First-principles data

orthorhombic CrPd₂ (Fmmm, No. 69)
functional: PBEsol+DMFT
largest persistent d-electron local moment in the paramagnet: 3.793 Bohr magnetons
largest instantaneous d-shell moment m_inst: 3.974 Bohr magnetons

orthorhombic TiSe₅ (Cmcm, No. 63)
functional: rev-vdW-DF2
atomic volume: 24 Å3/atom

L12 TiPt3 (Pm-3m), -0.5% uniaxial strain along [001]
functional: PBEsol
atomic volume: 15 Å3/atom
experimental value: unstrained TiPt3 (Pm-3m): volume 14.80 Å³/atom (diffraction)

triclinic AgAuGa₂Te₈ (P1̄, No. 2)
functional: MACE-MPA-0 (machine-learned potential)
enthalpy of formation: -0.1 eV per atom

monoclinic Be₂Si₂BiAs₃ (C2, No. 5)
functional: r2SCAN
computed bandgap energy: 0.8 eV

monoclinic Cu₂SiS₃ (Cc, No. 9), -1.5% biaxial strain in the (001) plane
functional: HSE06
longest Cu bond length in the first coordination shell: 2.363 Å
out-of-plane strain normal to (001): 1.007 %

monoclinic Mg₄La₄N₄SO₃ (Cm, No. 8), +4.5% biaxial strain in the (001) plane
functional: r2SCAN
atomic volume: 18 Å3/atom

rhombohedral magnesium tin nitride (R3̄m, No. 166)
functional: r2SCAN
m_h* (harmonic average over directions): 0.941 mₑ
modulus of rigidity (Hill average): 130.7 GPa
Hill Young's modulus E_H: 314.7 GPa
elastic tensor component C11: 412.1 GPa
elastic tensor component C12: 96.79 GPa

cubic ZrMn₂ (Fd3̄m, No. 227)
functional: HSE06
computed bandgap energy: 0.0 eV

tetragonal CrNi₄ (I4/m, No. 87)
functional: MEAM (force field)
bulk modulus K: 187 GPa

tetragonal Mn₅Te₄ (I4/m, No. 87), no spin
functional: GAM
density of states N(E) averaged over approximately E_F ± 0.2 eV: 1.673 states/eV per atom

tetragonal YNbSe₄ (I4₁/a, No. 88)
functional: HSE06
computed bandgap energy: 1.2 eV

tetragonal Ta₂VMo₅ (I4/mmm, No. 139)
functional: MS-PBEl
density of states N(E) averaged over approximately E_F ± 0.2 eV: 0.524 states/eV per atom

tetragonal WIrNi₂ (I4/mmm, No. 139)
functional: PET-OMat-S (machine-learned potential)
lowest zone-centre optic mode frequency (negative when imaginary): 123.2 cm^-1

Rb2SrZn2S4 (C2/m)
functional: MVS
electron effective mass: 0.34 mₑ

rhombohedral Ca₂NbBiO₆ (R3, No. 146)
functional: MACE-MPA-0 (machine-learned potential)
elastic tensor component C44: 36.67 GPa
isotropic Poisson ratio (VRH): 0.311
polycrystalline longitudinal elastic wave velocity v_l: 5.198 km/s
aggregate shear-wave velocity V_S: 2.724 km/s
Debye temperature from elastic wave velocities: 368.6 K

monoclinic K₂Li₂HfTe₄ (C2/m, No. 12)
functional: PBEsol
remark: doubtful
m_h* (harmonic average over directions): 0.306 mₑ

orthorhombic Ag₂HgSnTe₄ (Amm2, No. 38)
functional: HSE06
computed bandgap energy: 0.0 eV

monoclinic Ni₃Te₄ (C2/m, No. 12), on the lattice of Sn3Te4
functional: r2SCAN
remark: doubtful
computed bandgap energy: 0.0 eV

tetragonal Pu₂Pt₂Ge (P4/mbm, No. 127)
functional: PET-OMat-S (machine-learned potential)
remark: not the ground state
bulk modulus K: 102 GPa

tetragonal strontium aluminum tantalate (P4/mmm, No. 123), P4/mmm order with 67% unlike pairs
functional: HSE06
median energy of optical excitations: 11.13 eV
energy relative to the ordered Fm3̄m structure: 49.44 meV atom⁻¹

orthorhombic V₅Ir (Cmmm, No. 65), at 8 GPa
functional: PBEsol
remark: doubtful: two programs disagree under PBEsol
589 nm refractive index: 3.485
extinction coefficient at 589 nm: 4.149
extinction coefficient at 193 nm: 2.610

monoclinic W₅Te₈ (C2/m, No. 12), +0.75% uniaxial strain along [001]
functional: r2SCAN
atomic volume: 24 Å3/atom

cubic ZrRuMnAl (F4̄3m, No. 216), +1.6% uniaxial strain along [001]
functional: PBEsol
m_L (most magnetic element): 0.073 Bohr magnetons
energy relative to the unstrained structure: 1.849 meV atom⁻¹
uniaxial tensile stress (negative in compression): 2.502 GPa

rhombohedral Al₄P₃As (R3m, No. 160)
functional: GFN1-xTB (tight binding)
bulk modulus K: 69 GPa

monoclinic SnHgSe₂ (Cm, No. 8)
functional: r2SCAN-L
atomic volume: 30 Å3/atom

orthorhombic Pd₂P (Cmc2₁, No. 36)
functional: HSE06
computed bandgap energy: 0.0 eV

orthorhombic silver aluminium sulfide (Amm2, No. 38)
functional: HSE06
computed bandgap energy: 0.8 eV
experimental value: AgAlS2 (chalcopyrite, I-42d): band gap 3.13 eV

monoclinic germania (C2/m, No. 12), +1% uniaxial strain along [001]
functional: PBEsol
energy relative to the unstrained structure: 0.158 meV atom⁻¹
uniaxial tensile stress (negative in compression): 0.248 GPa

CH4N2O (P21212), at 2 GPa
functional: PET-MAD-S 1.6+D3(BJ) (machine-learned potential)
lowest zone-centre optic mode frequency (negative when imaginary): 56.90 cm^-1

Nb4Mo8IrRh3 (Cm), -1.5% biaxial strain in the (001) plane
functional: r2SCAN
density of states N(E) averaged over approximately E_F ± 0.4 eV: 1.008 states/eV per atom
energy relative to the unstrained structure: 12.07 meV atom⁻¹
average in-plane normal stress (+ tensile, − compressive): -8.355 GPa

hexagonal Cd₄ZnGaN₂ (P6̄m2, No. 187), on the lattice of Co4ZnGaN2
functional: PBEsol
elastic tensor component C33: 854.4 GPa
elastic tensor component C44: 218.0 GPa
isotropic Poisson ratio (VRH): 0.441